{"formula": "Cu2MgSiTe4", "sg": "I-42m", "xc": "PBEsol", "energy of formation [eV/atom]": -0.23}
{"formula": "TiF3", "sg": "C2/c", "xc": "r²SCAN+U", "largest atomic moment [μB]": 0.72, "magnetisation [T]": 0.21, "lead of parallel spins over the best other order [meV per magnetic atom]": 3}
{"formula": "La₃CuSn₂", "sg": "Pnma, #62", "xc": "PBEsol", "bulk modulus [GPa]": 47}
{"formula": "SrRuGe(001) surface", "sg": "P4/nmm, #129", "xc": "r2SCAN", "surface energy [J/m2]": 0.27}
{"formula": "stibiotantalite (TaSbO₄)", "case": "NM calculation", "xc": "HSE06", "volume [Å³/atom]": 13.7, "experiment": "TaSbO4 (Pnna): volume = 13.37 Å³/atom (diffraction)"}
{"formula": "ZnIn4P4S", "sg": "R3m", "case": "interstitial Al", "xc": "the study of a defect in HSE06 (with r²SCAN's lattice and size correction)", "defect's deepest level by HSE06, from the nearer band edge [eV]": 0.42}
{"formula": "W2CoB2", "sg": "Immm", "case": "(121) surface, no spin", "xc": "r2SCAN", "work function [eV]": 4.68}
{"formula": "Zr₆N₅", "sg": "C2/m, #12", "xc": "r2SCAN", "phonon-limited resistivity at 300 K [μΩ cm]": 42.5}
{"formula": "Pd₂ThO₄", "sg": "I4₁/a, #88", "xc": "r2SCAN", "energy of formation [eV/atom]": -2.07}
{"formula": "Sc₆Cu₂Al", "sg": "Immm, #71", "xc": "r²SCAN+rVV10", "remark": "the magnetic order is undecided", "largest atomic moment [μB]": 0.06, "magnetisation [T]": 0.03, "size of the spin polarisation at Fermi level [%]": 6, "lead of parallel spins over the best other order [meV per magnetic atom]": 1}
{"formula": "anatase-type zirconium oxide(213) surface", "xc": "r2SCAN", "surface energy [J/m2]": 1.22, "experiment": "ZrO2 (amorphous): mean surface energy = 0.7 J/m² (surface enthalpy, derived from calorimetric data)"}
{"formula": "BaZn₂Si₂O₇", "sg": "Cmcm, #63", "xc": "HSE06", "theoretical least direct gap [eV]": 5.47, "theoretical band gap with spin-orbit coupling [eV]": 5.29}
{"formula": "ordered Mg₀.₇₅Zn₀.₂₅Cr₂F₁₂", "sg": "P1̄, #2", "xc": "r²SCAN+U+rVV10", "energy of formation [eV/atom]": -2.54}
{"formula": "Ca7Pb3O2", "sg": "Cmmm", "case": "(010) surface", "xc": "r2SCAN", "adsorption energy of H by r2SCAN [eV]": -0.05}
{"formula": "CaPrAlO4", "sg": "Cmcm", "xc": "derived from HSE06, and from the study of doping limits (r²SCAN, against HSE06's band edges)", "span between the two doping limits [eV]": 2.96}
{"formula": "CaRuO4", "sg": "P-1", "xc": "r2SCAN", "bulk modulus [GPa]": 84}
{"formula": "Be₁₅CdGe₁₆P₃₂", "sg": "P4̄, #81", "xc": "HSE06", "volume [Å³/atom]": 17.7}
{"formula": "WCd₇Zn₈Si₁₆P₃₂", "sg": "I4̄, #82", "xc": "HSE06", "theoretical band gap [eV]": 1.12}
{"formula": "KCd(NO₂)₃", "sg": "R3, #146", "xc": "r²SCAN+rVV10", "density [g/cm³]": 3.30, "energy above competing phases [meV/atom]": 112, "cohesive energy [eV/atom]": 3.82}
{"formula": "RbGa₃", "sg": "I4̄m2, #119", "xc": "HSE06", "theoretical least direct gap [eV]": 0.78}
{"formula": "Ca₃MoO₆", "sg": "P2₁/c, #14", "xc": "r2SCAN", "mean surface energy of the equilibrium shape [J/m²]": 1.05, "share of the equilibrium shape on its main form of face [%]": 23, "flatness of the equilibrium shape": 1.03, "elongation of the equilibrium shape": 1.01, "sphericity of the equilibrium shape": 0.945, "formation energy of a 5 nm particle [eV per atom]": -2.839}
{"formula": "IrSbS", "sg": "Pca2₁, #29", "case": "start: r²SCAN", "xc": "G₀W₀@r²SCAN", "least direct gap by G0W0 from r2SCAN [eV]": 2.20, "excess of the least direct gap over the band gap by G0W0 from r2SCAN [eV]": 0.57}
{"formula": "Er₂Rh₃Ge", "sg": "R3̄m, #166", "xc": "r2SCAN", "remark": "4f moments left out", "net moment [μB/atom]": 0.00}
{"formula": "RbCu₂TaTe₄", "sg": "Ama2, #40", "xc": "HSE06", "theoretical band gap [eV]": 1.87}